{"compound": "tetragonal BaNd₂ZnS₅", "space_group": "I4/mcm", "method": "hybrid DFT (HSE06)", "remark": "4f levels left out", "calculated minimum direct energy gap [eV]": 2.07}
{"compound": "rhombohedral Mn₄Fe₃Al(022̄1)", "space_group": "R3̄m", "method": "DFT (r2SCAN)", "surface energy per unit area [J/m2]": 1.8}
{"compound": "monoclinic CuScSe₂", "space_group": "C2/m", "method": "DFT (r2SCAN)", "B0 [GPa]": 62}
{"compound": "cubic CaAcHg₂", "space_group": "Fm3̄m", "method": "the bands' velocities (r2SCAN, with PBEsol's spin-orbit correction)", "r2SCAN plasma frequency [eV]": 4.66}
{"compound": "rhombohedral YCo₃", "space_group": "R3̄m", "method": "DFT (r2SCAN)", "average volume per atom [Å³/atom]": 15, "expt.": "volume = 14.79 Å³/atom (diffraction)"}
{"compound": "HgTe", "space_group": "F-43m", "method": "DFT (r2SCAN)", "average volume per atom [Å³/atom]": 35, "expt.": "volume = 34.01 Å³/atom (diffraction)"}
{"compound": "LuSb3O6", "space_group": "R-3", "method": "DFT (r2SCAN)", "volumetric mass density [g/cm³]": 6.59, "decomposition energy ΔEd (compound minus competing phases) [meV/atom]": 112, "cohesive energy Ec [eV per atom]": 4.85}
{"compound": "InGeSe3", "space_group": "R-3", "method": "hybrid DFT (HSE06)", "calculated VBM–CBM gap [eV]": 1.5}
{"compound": "tetragonal CuZn₂GaS₄", "space_group": "I4̄2m", "method": "DFT (r2SCAN)", "ΔEf [eV per atom]": -0.8}
{"compound": "orthorhombic ZrSnSe₄", "space_group": "Imm2", "method": "r2SCAN+rVV10", "lattice contribution to the thermal conductivity along a at room temperature (Boltzmann transport, r2SCAN functional) [W/m-K]": 5.20, "b-axis κl at room temperature obtained by solving the BTE with the r²SCAN functional [W/m-K]": 3.11, "c-axis lattice thermal conductivity at room temperature from the Boltzmann transport equation with r2SCAN [W/m-K]": 0.86, "κ-weighted median phonon MFP (r2SCAN, BTE, 300 K) [nm]": 30.0, "direction-averaged phonon thermal conductivity of the isotopically pure crystal at room temperature from the Boltzmann transport equation with r2SCAN [W/m-K]": 3.09, "proportion of heat-carrying phonon scattering due to four-phonon interactions in an r2SCAN BTE calculation at room temperature [%]": 11.0}
{"compound": "triclinic Sc₄Ge₃O₁₂", "space_group": "P1̄", "method": "DFT (r2SCAN)", "electronic part of the relative permittivity at the r²SCAN level": 4.38}
{"compound": "Lu6Mn23", "space_group": "Fm-3m", "method": "DFT (r2SCAN)", "B0 [GPa]": 72}
{"compound": "Mg16CdAl12", "space_group": "I-43m", "method": "DFT (r2SCAN)", "net magnetization [μB per atom]": 0.0}
{"compound": "tetragonal Na₅CuI₄", "space_group": "I4/mmm", "method": "hybrid DFT (HSE06)", "calculated minimum direct energy gap [eV]": 2.36}
{"compound": "tetragonal CsTlMnCl₄(110)", "space_group": "P4/nmm", "method": "r2SCAN+U", "surface energy per unit area [J/m2]": 0.2}
{"compound": "ThCr2Si2-type PrNi₂As₂", "method": "DFT (r2SCAN)", "remark": "4f moments left out", "net magnetization [μB per atom]": 0.0}
{"compound": "triclinic Cs(H₂SeO₃)(HSeO₃)", "space_group": "P1", "method": "r2SCAN+rVV10", "shear modulus G [GPa]": 14, "Young's modulus [GPa]": 36}
{"compound": "orthorhombic Cd₄ZnO₅(530)", "space_group": "Cmc2₁", "method": "DFT (r2SCAN)", "remark": "perhaps lowered by a distortion", "surface energy per unit area [J/m2]": 0.9}
{"compound": "triclinic Bi₄Ta₂O₁₁", "space_group": "P1̄", "method": "r2SCAN+rVV10", "average volume per atom [Å³/atom]": 14}
{"compound": "monoclinic SiSeS", "space_group": "P2₁/c", "system": "temperature: 300", "method": "HSE06+D3", "maximum directional lattice thermal conductivity κ_lat at room temperature (BTE with HSE06 force constants) [W/m-K]": 6.30, "mean phonon thermal conductivity κph at room temperature for isotopically pure material (Boltzmann transport, HSE06) [W/m-K]": 3.60, "relative weight of the four-phonon channel in the scattering of phonons that carry heat, from HSE06-based Boltzmann transport at room temperature [%]": 13.4, "phonon MFP at 50% of cumulative κL at room temperature from the HSE06 Boltzmann transport equation [nm]": 22.1, "HSE06 lattice thermal conductivity in the a direction at room temperature from the phonon BTE [W/m-K]": 1.43, "κ_lat along the b axis at room temperature from the phonon Boltzmann equation in HSE06 [W/m-K]": 3.17}
{"compound": "monoclinic Cu₂CdSiTe₃S", "space_group": "Cm", "method": "DFT (r2SCAN)", "volumetric mass density [g/cm³]": 5.55, "decomposition energy ΔEd (compound minus competing phases) [meV/atom]": 49, "cohesive energy Ec [eV per atom]": 3.22}
{"compound": "trigonal TiV₂C₃", "space_group": "P3̄m1", "system": "spin-orbit: if heavy", "method": "DFT (r2SCAN)", "electrical resistivity of a square nanowire 8 nm wide at room temperature (r2SCAN, with any SOC correction) [μΩ-cm]": 61.1}
{"compound": "rhombohedral Li₅CuAl₂", "space_group": "R3̄m", "method": "DFT (r2SCAN)", "volumetric mass density [g/cm³]": 2.07, "cohesive energy Ec [eV per atom]": 2.52, "D(EF) [per eV per atom]": 0.258}
{"compound": "monoclinic CdZn₂S₃", "space_group": "Cc", "method": "r2SCAN+rVV10", "average volume per atom [Å³/atom]": 21}